At the LDA level, PbTm3Ge (space group Pm-3m) shows a magnetization M of 0.9 μ_B/atom.

At the PBEsol level, ordered In0.375Ga0.5Al0.125P (space group Pm) (+6.75% [100]/[010] shear strain) shows a hole effective mass (harmonic mean over directions) of 0.195 m_e, an energy relative to the unstrained structure of 9.020 meV atom⁻¹ and a shear stress of 1.941 GPa.

In experiments on KNbO3 (Amm2) at ambient pressure, the volume is 12.94 Å³/atom (diffraction). At the PET-OMAD-S+D3(BJ) (machine-learned potential) level, KNbO3 (space group Amm2) (at 5 GPa) shows an average volume per atom of 12 Å^3/atom.

In the lab, unstrained Mo (Im-3m) shows a volume of 15.58 Å³/atom (diffraction). At the PBEsol level, molybdenum (+2.4% strain applied along the [001] axis) shows an average volume per atom of 15 Å^3/atom.

At the PBEsol+DMFT level, Pd4Ni (space group I4/mmm) shows a computed E_gap of 0.0 eV.

According to MEAM (force field), CoFe14Mn (space group Cmmm) (-0.5% strain applied along the [100] axis) has an energy relative to the unstrained structure of 0.118 meV atom⁻¹ and a uniaxial normal stress (compression negative) of -0.654 GPa.

According to HSE06+D3, ordered Al0.75Ga0.25SF (space group P3m1) has a conduction-band effective mass of 0.36 m_e.

According to HISS+SOC, SnNbHf2S8 (space group P2/m) has a computed E_gap of 0.0 eV.